hybrid DFT (HSE06) run on tin dioxide (C2/m) finished: computed bandgap energy = 3.19 eV [lab value: SnO2 (P42/mnm): band gap 3.47 eV (298 K)]
hybrid DFT (HSE06) run on lead metastannate (R-3) (remark: doubtful: it relaxed to a cell whose proportions differ from the given one's by over 8%) finished: computed bandgap energy = 4.42 eV [lab value: PbSnO3 (Fd-3m): band gap 2.8 eV (powder, UV-vis diffuse reflectance)]